DFT-r2SCAN run on wurtzite beryllium oxide, under uniaxial strain of +3.6% in the [11̄00] direction finished: cell volume per atom = 7 Å³ per atom; vs experiment: unstrained BeO (P63mc): volume 6.90 Å³/atom (diffraction)
DFT-r2SCAN run on ZrIn₂F₆ (C2/m, no. 12), under uniaxial strain of -1% in the [100] direction (remark: doubtful: the cell may not be fully relaxed) finished: cell volume per atom = 19 Å³ per atom
DFT-r2SCAN run on D019 Co₃W (P6₃/mmc, no. 194), +3% (101̄0) biaxial strain finished: cell volume per atom = 12 Å³ per atom; vs experiment: unstrained Co3W (P63/mmc): volume 11.69 Å³/atom (diffraction)
MS0 run on CaSb₂ (calcium diantimonide) (P2₁/m, no. 11) finished: cell volume per atom = 28 Å³ per atom
Stillinger-Weber (force field) run on CdHg2Zn2Se5 (R3m), +2.4% biaxial strain in the (0001) plane finished: cell volume per atom = 26 Å³ per atom
DFT-PBEsol run on CdAlGaSe3Te (P1), -1.5% biaxial strain in the (100) plane finished: cell volume per atom = 26 Å³ per atom
DFT-PBEsol run on Mg₂STe (P3m1, no. 156), +2.25% (0001) biaxial strain finished: cell volume per atom = 28 Å³ per atom
WC run on PbHg3Te4 (P-43m) finished: cell volume per atom = 38 Å³ per atom
vdW-DF-C09 run on B1 zinc oxide finished: cell volume per atom = 10 Å³ per atom; vs experiment: ZnO (P63mc): volume 11.80 Å³/atom (diffraction)
DFT-r2SCAN run on BiCu₂CsCl₆ (R3̄, no. 148) finished: cell volume per atom = 33 Å³ per atom
MS1 run on Cs2CdS2 (Ibam), -1.6% biaxial strain in the (010) plane finished: cell volume per atom = 35 Å³ per atom
PET-MAD-S 1.6 (machine-learned potential) run on La₂Cs₂SSe₃ (P3m1, no. 156), +0.75% (0001) biaxial strain finished: cell volume per atom = 35 Å³ per atom
DFT-PBEsol run on Pt₂PdSrO₆ (Cmmm, no. 65), +3% (100) biaxial strain finished: cell volume per atom = 13 Å³ per atom
DFT-PBEsol run on Ga₂NiRhSr (I4̄m2, no. 119) finished: cell volume per atom = 18 Å³ per atom
SevenNet-0 (machine-learned potential) run on ReLaSi₂ (Cmcm, no. 63) finished: cell volume per atom = 20 Å³ per atom
DFT-r2SCAN run on Sn3Mg3S5Te (P3m1) finished: cell volume per atom = 29 Å³ per atom
DFT-r2SCAN run on MgTe (magnesium telluride) (P4₂/mnm, no. 136) finished: cell volume per atom = 35 Å³ per atom; vs experiment: MgTe (P63mc): volume 33.00 Å³/atom (diffraction)
DFT-HSE06 run on Au₂SrO₂ (I4₁/amd, no. 141) finished: cell volume per atom = 18 Å³ per atom
r2SCAN+D3(BJ)-ATM run on CdCu₂SiSe₄ (I4̄2m, no. 121) finished: cell volume per atom = 22 Å³ per atom
DFT-PBEsol run on CdAg₂GeTe₂Se₂ (C2, no. 5) finished: cell volume per atom = 28 Å³ per atom
DFT (LDA) run on K₃P (potassium phosphide) (P6/mmm, no. 191) finished: cell volume per atom = 43 Å³ per atom
DFT-PBEsol run on ZnCuTi₂ (Cmmm, no. 65) finished: cell volume per atom = 14 Å³ per atom
CAM-B3LYP run on zinc-blende mercury telluride, -2.4% (001) biaxial strain finished: cell volume per atom = 35 Å³ per atom; vs experiment: unstrained HgTe (F-43m): volume 33.85 Å³/atom (diffraction)
PET-MAD-S 1.6+D3(BJ) (machine-learned potential) run on AlRhF6 (R-3) finished: cell volume per atom = 11 Å³ per atom